1. Hf2MnRh (space group P4/mmm), -1.6% [110] uniaxial strain: r2SCAN (remark: without LO-TO splitting) highest-frequency Γ mode without LO–TO splitting 247 cm-1
2. MoPt3 (space group I4/mmm): MACE-MPA-0 (machine-learned potential) (remark: without LO-TO splitting) highest-frequency Γ mode without LO–TO splitting 149 cm-1
3. Lu2Al2GaN5 (space group R-3m): PBEsol (remark: without LO-TO splitting) highest-frequency Γ mode without LO–TO splitting 706 cm-1
4. D023 Pd3In: PET-OMat-S (machine-learned potential) (remark: without LO-TO splitting) highest-frequency Γ mode without LO–TO splitting 193 cm-1
5. Ba2CuZnO4 (space group P4/mmm): SevenNet-l3i5 (machine-learned potential) (remark: without LO-TO splitting) highest-frequency Γ mode without LO–TO splitting 767 cm-1
6. TiMoSi2C4 (space group P3m1), at 4 GPa: HSE06 (remark: without LO-TO splitting) highest-frequency Γ mode without LO–TO splitting 815 cm-1
7. Mo2P3 (space group P-6m2): PBEsol (remark: without LO-TO splitting) highest-frequency Γ mode without LO–TO splitting 555 cm-1
8. InAl3As2Sb2 (space group R3m): PBEsol (remark: without LO-TO splitting) highest-frequency Γ mode without LO–TO splitting 355 cm-1
9. BaSrLaRuO6 (space group R3), -1.5% [11-20] uniaxial strain: HSE06 (remark: not the ground state; without LO-TO splitting) highest-frequency Γ mode without LO–TO splitting 751 cm-1
10. RbCd4P2As (space group R-3m), under biaxial strain of +1.5% in the (0001) plane, other dimensions fixed: BEEF-vdW (remark: without LO-TO splitting) highest-frequency Γ mode without LO–TO splitting 250 cm-1
11. K2Ba2BiSb (space group P-4m2): PBEsol (remark: without LO-TO splitting) highest-frequency Γ mode without LO–TO splitting 127 cm-1
12. zinc-blende HgSe (space group F-43m), +1% biaxial strain in the (110) plane: PBEsol+D3 (remark: without LO-TO splitting) highest-frequency Γ mode without LO–TO splitting 136 cm-1 [measured: unstrained HgSe (F-43m): highest zone-centre phonon = 132 cm⁻¹ (far-infrared reflectivity)]
13. WRu3Al2 (space group P4/mmm), biaxially strained by +1% in the (100) plane: HISS (remark: without LO-TO splitting) highest-frequency Γ mode without LO–TO splitting 391 cm-1
14. CdI2-type HfSe2: LDA (remark: without LO-TO splitting) highest-frequency Γ mode without LO–TO splitting 220 cm-1
15. SiO2 (space group Pnma): PBEsol (remark: without LO-TO splitting) highest-frequency Γ mode without LO–TO splitting 989 cm-1 [measured: SiO2 (rutile (stishovite), P42/mnm): highest zone-centre phonon = 967 cm⁻¹ (Raman scattering)]
16. In2B4P3Sb3 (space group P3m1): PET-OMAD-S (machine-learned potential) (remark: without LO-TO splitting) highest-frequency Γ mode without LO–TO splitting 721 cm-1